Simulation summary

DFT-PBE run on InSc3O6 in R-3 (remark: doubtful: it includes the strain energy of another functional's geometry) finished: formation energy = -3.0 eV atom⁻¹
B3LYP run on Ga2AlP3 in P3m1, keeping the Ga2AlAs3 lattice finished: calculated smallest valence-to-conduction band gap at the same k-point = 2.280 eV
r2SCAN+rVV10 run on Ni2Al in P-3m1 (remark: doubtful: it includes the strain energy of another functional's geometry) finished: formation energy = -0.5 eV atom⁻¹
DFT-PBEsol run on FePt2Ni3 in P4/mmm, (001)-plane biaxial strain: -1% finished: average DOS within approximately ±0.2 eV of the Fermi level = 1.259 states/eV per atom, spin polarisation near the Fermi level = -51.74 %, maximum atom-resolved spin moment = 2.725 Bohr magnetons, total energy per atom referenced to zero strain = 2.301 meV/atom, mean biaxial stress (tension positive) = -3.066 GPa
PBE0 run on Cu2O in Pn-3m, (110)-plane biaxial strain: +1.2% finished: calculated Eg = 2.8 eV; vs measured: unstrained Cu2O (cuprite, Pn-3m): band gap 2.17 eV (single crystal, 1.2 K, optical absorption)
MACE-MPA-0 (machine-learned potential) run on PbSn9 in C2 finished: average volume per atom = 29 Å3/atom
rev-vdW-DF2 run on GeMoS4 in Imma finished: calculated Eg = 0.0 eV
MACE-MPA-0 (machine-learned potential) run on YC2 in I4/mmm finished: formation energy = 1.5 eV atom⁻¹; vs measured: YC2 (tetragonal, I4/mmm): formation enthalpy -113 kJ/mol (298 K)